First-principles data

According to DFT (r2SCAN), NiSi2 [Fm-3m] has a volume of 13.1 Å³ per atom. Experiment gives NiSi2 (Fm-3m) a volume of 13.17 Å³/atom (diffraction).
According to DFT-PBE, WVN2 [P3m1, No. 156] has an E_f of -0.48 eV atom⁻¹.